Compound	Space group	Case	Method	Remark	Result	experiment
RbAcIn2Br6	R3	Mg substituting for In (site 1 of 2), 1 in 6	DFT (PBEsol)	-	substitution energy -0.09 eV	-
Co2Al2Ge	P-3m1	neutral Al-on-Ge antisite, 30-atom cell, from the pure elements	DFT-LDA	doubtful: it includes the strain energy of another functional's geometry	energy of formation -0.23 eV	-
Ti3RhZn2	P4mm	neutral Ti vacancy (next to 9 Ti and 5 Zn), 24-atom cell, from the pure elements	BEEF-vdW	-	energy of formation 2.49 eV	-
FeCuTi4Si4	Cm	-	DFT (PBEsol)	-	electronic density of states near the Fermi level (within about 0.4 eV) 0.677 states/eV per atom; mixing enthalpy with respect to C2/m FeTi2Si2 and C2/m CuTi2Si2 23.44 meV/atom	-
FePt3	I4/mmm	neutral Fe-on-Pt antisite (site 1 of 2), 32-atom cell	DFT (r2SCAN)	-	electronic density of states near the Fermi level (within about 0.4 eV) 0.774 states/eV per atom; spin polarisation of the electronic states near the Fermi level -19.33 %; net magnetic moment of the simulation cell (spin only) 37.4 μB; largest single-site spin moment (m_max) 3.476 μB	-
Y4Ir4Ga	C2/m	neutral Ir vacancy (10-fold site), 27-atom cell	DFT (PBEsol)	-	electronic density of states near the Fermi level (within about 0.4 eV) 0.597 states/eV per atom	-
TaNb2W4Mo	Pmmm	-	mBEEF	-	electronic density of states near the Fermi level (within about 0.4 eV) 0.515 states/eV per atom	-
MoAl5	R-3c	-	DFT (r2SCAN)	-	lattice parameter along the a axis 4.905 Å; c-axis lattice parameter 26.19 Å	a = 4.951, c = 26.23 Å (diffraction)